DFT results

## orthorhombic ordered Ta0.25Nb0.75C [Pmm2], biaxially strained by +2.4% in the (100) plane
GGA-PBEsol results
volume: 11.6 Å³/atom

## orthorhombic Ga4Ni3Pt [Cmmm]
GGA-PBEsol results
volume: 12.6 Å³/atom

## GaSc5N6 [P-6m2]
PET-OMat-S (machine-learned potential) results
volume: 13.3 Å³/atom

## trigonal AlIn2B3N6 [P3m1]
r2SCAN+D3(BJ) results
volume: 10.8 Å³/atom

## trigonal ordered Sn0.25Si0.75 [P3m1], under 1.5 GPa pressure
GGA-PBEsol results
volume: 22.6 Å³/atom

## orthorhombic SnZnCdO4 [Pmma], biaxially strained by +1.6% in the (001) plane
vdW-DF-cx results
volume: 13.3 Å³/atom

## monoclinic NiTeO4 [P21/c]
PBE+U results
volume: 11.4 Å³/atom

## hexagonal Ti3C2Ta [P63/mmc]
GGA-PBEsol results
volume: 12.6 Å³/atom

## Sr2TiRuO6 [I4/m], -1.5% uniaxial strain along [001]
SevenNet-0 (machine-learned potential) results
volume: 12.3 Å³/atom

## rhombohedral Hf7CN6 [R-3m]
PET-OMat-S (machine-learned potential) results
volume: 11.8 Å³/atom

## Ta5Nb [P2/m], +1.2% uniaxial strain along [001]
PET-MAD-S 1.6 (machine-learned potential) results
volume: 18.2 Å³/atom

## C54 titanium digermanide, biaxially strained by -2.25% in the (001) plane
r²SCAN results
volume: 15.3 Å³/atom
experimental value: unstrained TiGe2 (Fddd): volume = 15.97 Å³/atom (diffraction)

## Ga6AlSb7 [R3m], +2.4% uniaxial strain along [0001]
GGA-PBE results
volume: 30.5 Å³/atom

## Li2PbGa [P4/mmm]
PET-OMAD-S (machine-learned potential) results
volume: 18.5 Å³/atom

## cubic WCaSr2O6 [Fm-3m], under 6 GPa pressure
vdW-DF-cx results
volume: 13.5 Å³/atom
experimental value: WCaSr2O6 (P21/c) at ambient pressure: volume = 13.84 Å³/atom (293 K, diffraction)

## monoclinic Se5Te [C2]
LDA results
volume: 24.6 Å³/atom

## hexagonal ordered Mo0.5W0.5Te2 [P-6m2]
rev-vdW-DF2 results
volume: 25.4 Å³/atom

## HfZrS4 [R-3m]
PET-OMat-S (machine-learned potential) results
volume: 19.3 Å³/atom

## rhombohedral InCu [R-3m]
r2SCAN+rVV10 results
volume: 17.4 Å³/atom

## rhombohedral CuLaO3 [R-3c]
r²SCAN results
volume: 11.5 Å³/atom
experimental value: volume = 11.54 Å³/atom (diffraction)

## rhombohedral ordered GaP0.375As0.625 [R3m]
GGA-PBEsol results
volume: 21.7 Å³/atom

## rhombohedral CoPtOSe [R3m], -1.5% [11-20] uniaxial strain
CHGNet 0.3.0 (machine-learned potential) results
volume: 14.7 Å³/atom

## orthorhombic PdLi2O2 [Immm]
GGA-PBEsol results
volume: 10.3 Å³/atom
experimental value: volume = 10.41 Å³/atom (diffraction)

## monoclinic NiPd2PtGe4 [Pm], biaxially strained by -3% in the (001) plane
GGA-PBEsol results
volume: 14.9 Å³/atom

## tetragonal magnesium aluminum oxide (MgAl2O4) [I4/mmm]
MACE-MPA-0 (machine-learned potential) results
volume: 10.4 Å³/atom
experimental value: MgAl2O4 (Fd-3m): volume = 9.45 Å³/atom (diffraction)

## Janus PtSSe [P3m1], ordered P3m1 structure with 100% unlike-atom pairs
PBE+D3(BJ) results
volume: 18.4 Å³/atom

## orthorhombic ordered AlP0.5As0.25Sb0.25 [Pmm2]
GGA-PBEsol results
volume: 23.1 Å³/atom

## defect chalcopyrite zinc gallium selenide, biaxially strained by +2% in the (001) plane
PET-OMat-S+D3(BJ) (machine-learned potential) results
volume: 24.2 Å³/atom

## SiGe3O8 [Immm], -1% biaxial strain in the (001) plane
LDA results
volume: 8.7 Å³/atom

## rhombohedral copper chromium disulfide (CuCrS2) [R3m]
r²SCAN results
volume: 16.3 Å³/atom
experimental value: volume = 16.35 Å³/atom (diffraction)

## HfZrTiN3 [P-6m2], -0.5% biaxial strain in the (0001) plane
PET-OMAD-S (machine-learned potential) results
volume: 10.7 Å³/atom

## hexagonal CuMgO2 [P-6m2]
LDA results
volume: 10.6 Å³/atom